DFT results

Calculations on ordered Mg0.5Cd0.5O (No. 166) ((0001) biaxial strain, ε = +2%) with LDA yield an energy relative to the unstrained cell of 7.868 meV/atom and a mean in-plane stress, positive in tension of 5.672 GPa.
Calculations on MgNiP (No. 187) with r²SCAN yield a formation energy of -0.62 eV per atom.
Calculations on cubic SrCl2 ((111) biaxial strain, ε = -1.2%) with PBEsol yield a lowest optical phonon at the zone centre (negative if imaginary) of 136.6 cm⁻¹, a mean lattice thermal conductivity at 300 K of 2.954 W/(m K), a lattice thermal conductivity across the c axis at 300 K of 2.991 W/(m K), a lattice thermal conductivity along the c axis at 300 K of 2.879 W/(m K) and a mean lattice thermal conductivity at 300 K with a single isotope of each element of 2.976 W/(m K). Experimentally, unstrained SrCl2 (Fm-3m) has a thermal conductivity of 2.3 W/(m K) (300 K) and a thermal conductivity of 2.2074 W/(m K) (ceramic, 299.01 K, 99% dense, hot pressed with 3 vol% TiO2, corrected for radiation and TiO2, radial heat flow).
With PBEsol, we obtain for TaZnGa2 (P4/mmm) an elastic constant C13 of 110.1 GPa, an elastic constant C33 of 211.9 GPa, an elastic constant C44 of 66.53 GPa, a Drude plasma energy (mean over directions) of 6.928 eV, a Drude plasma energy (in the basal plane) of 6.843 eV and a Drude plasma energy (along c) of 7.096 eV.
Calculations on SrMg6In2 (No. 123) with PET-OMat-S (machine-learned potential) yield a volume of 26.2 Å³ per atom.
With HSE06, we obtain for Sr2ZnO3 (No. 62) a theoretical band gap of 4.29 eV.
Calculations on RbAgSiF6 (No. 149) with HISS yield a theoretical smallest direct gap of 6.365 eV.
With MEAM (force field), we obtain for Ir ((111) biaxial strain, ε = -0.8%) an energy relative to the unstrained cell of 4.811 meV/atom and a mean in-plane stress, positive in tension of -6.953 GPa.
Calculations on SrMg2Ag3 (No. 191) with r²SCAN yield a volume of 22.8 Å³ per atom.
With TPSS, we obtain for Nowotny–Juza LiZnP a volume of 15.6 Å³ per atom. In experiments on LiZnP (F-43m), the volume is 16.08 Å³/atom (diffraction).
With vdW-DF2, we obtain for SrNi3Si2 (No. 191) a volume of 16.3 Å³ per atom.
With HSE06, we obtain for ordered CaGe2As0.5P1.5 (No. 6) (+6.75% shear deformation between [010] and [001]) a theoretical band gap of 0.00 eV.
With LDA, we obtain for Cu2B2STe3 (C2) a volume of 18.8 Å³ per atom.
With PBEsol, we obtain for Sc2InAl2N5 (R-3m) (-2.4% biaxial strain in the (0001) plane) a theoretical band gap of 0.60 eV.
With r²SCAN, we obtain for BaZnGeSi2 (No. 119) a density of 5.161 g/cm³, a mean distance to the nearest neighbour of 2.700 Å, a lattice constant a of 4.747 Å, a lattice constant c of 9.468 Å and a mean distance from the Ge site to its 4 nearest neighbours of 2.636 Å.
Calculations on K2NiF4-type Rb2MgF4 (No. 139) with r2SCAN+D3(BJ) yield a lowest optical phonon at the zone centre (negative if imaginary) of 84.31 cm⁻¹, a mean electronic relative permittivity of 2.090, a long-wavelength refractive index (mean over directions) of 1.446 and a birefringence (extraordinary less ordinary index) of -0.004.
With HSE06+D3, we obtain for ε-InSe (P-6m2) (+1.6% uniaxial strain along [0001]) a theoretical smallest direct gap of 1.334 eV. Experimentally, unstrained InSe (P-6m2) has a band gap of 1.31 eV (4 K, near-band-edge photoluminescence peak).
With r²SCAN, we obtain for AgBeAs (No. 194) an electron effective mass of 0.19 electron masses.
Calculations on BeCuAgSnTe4 (No. 82) with optB86b-vdW yield a volume of 28.6 Å³ per atom.
With HSE06, we obtain for AuCu I (-2% uniaxial strain parallel to [100]) a volume of 14.7 Å³ per atom. In the lab, unstrained AuCu (P4/mmm) shows a volume of 14.39 Å³/atom (diffraction).
Calculations on GdMnFeSi2 (No. 119) with PBEsol+DMFT yield a largest lasting moment of a d shell in the paramagnet of 2.043 μB and a largest instantaneous moment of a d shell of 2.623 μB.
Calculations on CdPbF6 (No. 148) with LAK yield a theoretical smallest direct gap of 3.122 eV.
With SOGGA, we obtain for Ni2PtMn (No. 123) (constrained to the Ni2PtPd lattice) a lowest optical phonon at the zone centre (negative if imaginary) of 145.9 cm⁻¹.
With r²SCAN, we obtain for YTaAs (No. 139) ((001) biaxial strain, ε = +2.25%) a lowest optical phonon at the zone centre (negative if imaginary) of 116.2 cm⁻¹.
Calculations on theta-Al2O3 (No. 12) ((001) biaxial strain, ε_∥ = +2%, ε_⊥ = 0) with r2SCAN+D4 yield a mean electronic relative permittivity of 2.990 and a long-wavelength refractive index (mean over directions) of 1.729. In the lab, unstrained Al2O3 (phase not stated) shows a refractive index of 1.76 (at 500 nm, bulk). In the lab, unstrained Al2O3 (sapphire, R-3c) shows an electronic permittivity of 3.071 (single crystal, extrapolated from visible refractive index, refractive index dispersion).
With PBEsol, we obtain for Bi2O2S (No. 58) (+0.5% uniaxial strain parallel to [001]) a theoretical smallest direct gap of 1.077 eV.
With PET-OMat-S (machine-learned potential), we obtain for Zn3SSe2 (No. 119) a lowest optical phonon at the zone centre (negative if imaginary) of 65.67 cm⁻¹, a mean lattice thermal conductivity at 300 K of 13.08 W/(m K), a lattice thermal conductivity across the c axis at 300 K of 13.82 W/(m K), a lattice thermal conductivity along the c axis at 300 K of 11.60 W/(m K) and a mean lattice thermal conductivity at 300 K with a single isotope of each element of 13.62 W/(m K).
With r2SCAN+SOC, we obtain for ZrZn2 (No. 194) a formation energy of -0.27 eV per atom. Experiment gives ZrZn2 (Fd-3m) a formation enthalpy of -0.512 eV/atom (298 K).
Calculations on MnCo4Ga3 (No. 166) ((0001) biaxial strain, ε = -1.2%) with r2SCAN+rVV10 yield a magnetic moment of 0.70 μB per atom.
With PBEsol, we obtain for Rb2SeI6 (No. 225) a birefringence (extraordinary less ordinary index) of 0.000.
Calculations on Nb3SeO8 (No. 12) with MS-PBEl yield a density of states within about 0.4 eV of the Fermi level of 0.557 states/eV per atom.
With PBEsol, we obtain for W6ZnSi (No. 200) a Poisson's ratio (Hill average) of 0.277, a longitudinal speed of sound in a polycrystal of 5.377 km/s, a transverse speed of sound in a polycrystal of 2.988 km/s and an elastic Debye temperature of 403.3 K.